DFT results

r²SCAN run on chalcopyrite CGSe [I-42d, no. 122], ε_biax = +0.75% in the (110) plane finished: volume = 22 Å^3/atom; vs experiment: unstrained CuGaSe2 (I-42d): volume 21.76 Å³/atom (293 K, diffraction)